{"formula": "cubic Ag9GaSe6", "sg": "P2_13, cubic", "xc": "r²SCAN", "average volume per atom [A^3/atom]": 21.9, "lab value": "volume = 21.52 Å³/atom (diffraction)"}
{"formula": "monoclinic Cd2CoO4", "sg": "P2_1/c, monoclinic", "xc": "r2SCAN+U", "average volume per atom [A^3/atom]": 11.2}
{"formula": "tetragonal Zr5Fe4Pd", "sg": "P4/mmm, tetragonal", "xc": "r²SCAN", "average volume per atom [A^3/atom]": 17.1}
{"formula": "CaMg5Pt2", "sg": "Immm", "xc": "r²SCAN", "average volume per atom [A^3/atom]": 21.6}